Q: What does SevenNet-0 (machine-learned potential) give for the CoIrSi2Sr(100) surface (I-4m2, tetragonal) (8.0 Å film)?
A: The surface energy is 1.09 J/m².

Task: estimate the r²SCAN+D4 result for the Hg3S2Se(11-20) surface (P3m1, trigonal) (8.4 Å film) (remark: doubtful: the cells may differ in a second way, such as a distortion that only some of them made, so their differences needn't come from the stated change).
Answer: ionization energy 5.67 eV

Q: What does DFT-PBEsol give for a Zr-on-Hf substitution (Zr_Hf) in Hf2PdSi2 (P4/mbm, tetragonal) (1 in 12)?
A: The density of states within about 0.4 eV of the Fermi level is 0.353 states/eV per atom.

Q: What does AM05 give for the (010) surface of YHfNi2Al4 (Amm2) (6.1 Å film)?
A: The density of states within about 0.2 eV of the Fermi level is 0.788 states/eV per atom.

Task: estimate the DFT-HSE06 result for La substituting for Y in Y2ScAlN4 (C2/m) (1 in 8) (remark: doubtful: the cells may differ in a second way, such as a distortion that only some of them made, so their differences needn't come from the stated change).
Answer: calculated widest gap near the Fermi level 1.570 eV and calculated gap between filled and empty levels 1.570 eV

Q: What does HISS give for the (010) surface of YScIr (Pnma) (12.7 Å film)?
A: The work function is 3.24 eV.

Task: estimate the HSE06+D3 result for hafnium pentatelluride (Cm, monoclinic).
Answer: mean spacing of the layers 7.117 Å

Task: estimate the r²SCAN+rVV10 result for a neutral C vacancy (V_C) in C2Cr3Ga (P63/mmc, hexagonal) (48-atom cell).
Answer: density of states within about 0.4 eV of the Fermi level 0.498 states/eV per atom, spin polarisation near the Fermi level 42.19 %, net spin moment of the cell 40.56 μB and largest spin moment on one atom 2.405 μB

Task: estimate the mTASK result for a (110)-oriented film of HfMoNiTi (about 9 Å thick, with Pt for the outermost Ni).
Answer: density of states within about 0.2 eV of the Fermi level 0.673 states/eV per atom

Q: What does DFT-PBEsol give for a neutral O vacancy (V_O) in calcium titanate (R-3, rhombohedral) (40-atom cell, from the pure elements)?
A: The formation energy is 5.86 eV.

Q: What does r²SCAN+rVV10 give for neutral vanadium on the Cr site (next to 1 Cr and 7 V) in Cr3V13 (Amm2, orthorhombic) (32-atom cell, Cr-rich)?
A: The formation energy is -0.13 eV.

Task: estimate the DFT-r2SCAN result for CaN4Sr2W (Pmn21, orthorhombic).
Answer: lattice constant a 7.670 Å, lattice constant b 6.861 Å and lattice constant c 5.638 Å

Q: What does DFT-PBEsol give for Cr substituting for Ti in Ti3Ni4 (R-3) (1 in 12)?
A: The density of states within about 0.4 eV of the Fermi level is 0.873 states/eV per atom, the spin polarisation near the Fermi level is 1.11 %, the net spin moment of the cell is 2.455 μB and the largest spin moment on one atom is 2.069 μB.

Q: What does vdW-DF3-opt2 give for the (11-20) surface of Cd4ZnSeTe4 (R3m) (8.9 Å film)?
A: The electron affinity is 4.23 eV.

Task: estimate the r²SCAN+rVV10 result for beta-Cu2V2O7 (C2/c) (remark: not the ground state).
Answer: volume 13.1 Å³ per atom
In experiments on it, the volume is 13.30 Å³/atom (diffraction).

Q: What does DFT-HSE06 give for neutral Cu on the Sn site (Cu_Sn) in CuPd2Sn (P4/mmm, tetragonal) (32-atom cell) (remark: doubtful: the average over energy may be far from the value at the Fermi level itself, and can even change the other way)?
A: The density of states within about 0.4 eV of the Fermi level is 0.251 states/eV per atom.

Task: estimate the DFT-HSE06 result for CaPb2S4Sn (P2/m, monoclinic).
Answer: hole mass (harmonic mean over directions) 0.098 m_e

Task: estimate the vdW-DF3-opt2 result for C5Ta2WZr2 (C2/m, monoclinic) (remark: doubtful: it includes the strain energy of another functional's geometry).
Answer: formation energy -0.67 eV per atom

Task: estimate the DFT-HSE06 result for the B2CaRh2(010) surface (Fddd, orthorhombic) (6.9 Å film).
Answer: work function 4.09 eV

Task: estimate the DFT-r2SCAN result for a Cl-on-F substitution (Cl_F) in F6LiOs (R-3, rhombohedral) (4.17% Cl).
Answer: net spin moment of the cell 12 μB and largest spin moment on one atom 1.674 μB

Q: What does DFT-r2SCAN give for the Au2SbSn(11-20) surface (R-3m, rhombohedral) (6.1 Å film)?
A: The mean distance to the nearest neighbour is 2.784 Å, the distance between the film's outermost nuclei is 4.124 Å and the shortest distance between two atoms is 2.754 Å.

Task: estimate the DFT-HSE06 result for the OPdSc3(100) surface (I4/mcm, tetragonal) (6.0 Å film).
Answer: work function 2.85 eV

Task: estimate the DFT-r2SCAN result for a Se-on-O substitution (Se_O) (4-fold site) in T′-lanthanum cuprate (1 in 20).
Answer: density of states within about 0.4 eV of the Fermi level 0.279 states/eV per atom

Task: estimate the PET-OMat-S (machine-learned potential) result for a Co-on-Ni substitution (Co_Ni) in nickel trialuminide (Pmmm, orthorhombic) (1 in 8).
Answer: substitution energy 0.05 eV

Task: estimate the rVV10 result for a two-dimensional (2D) nanosheet of S6Se4Sn5 (C2/m, monoclinic) (2 layers).
Answer: calculated smallest direct gap 0.824 eV
Experiment gives bulk SnS1.2Se0.8 (alloy, P-3m1) an optical gap of 1.71 eV (300 K, piezoreflectance).

Task: estimate the PET-MAD-S 1.6 (machine-learned potential) result for the In4SbSe3(100) surface (I4/mmm, tetragonal) (14.7 Å film).
Answer: surface energy 0.28 J/m²

Task: estimate the MACE-MPA-0 (machine-learned potential) result for the (11-20) surface of Nb4AuSiC2 (P-6m2) (4.8 Å film).
Answer: surface energy 2.12 J/m²

Task: estimate the DFT-PBEsol result for Fe6GeGa (P-6m2).
Answer: formation energy -0.14 eV per atom

Task: estimate the DFT-HSE06 result for a neutral Ni vacancy (V_Ni) in B2HfNi2 (I4/mmm, tetragonal) (25-atom cell, from the pure elements) (remark: doubtful: it includes the strain energy of another functional's geometry).
Answer: formation energy 2.54 eV

Q: What does r²SCAN+SOC give for the AuBaSc(100) surface (P4/nmm, tetragonal) (12.0 Å film)?
A: The density of states within about 0.2 eV of the Fermi level is 1.235 states/eV per atom.

Q: What does rVV10 give for Cr substituting for Nb (site 2 of 2) in Nb2Mo2S3Se5 (P3m1) (1 in 6)?
A: The substitution energy is 1.16 eV.

Q: What does HSE12s give for As3Ca4La2O2 (I4/mmm, tetragonal)?
A: The calculated band gap is 0.00 eV.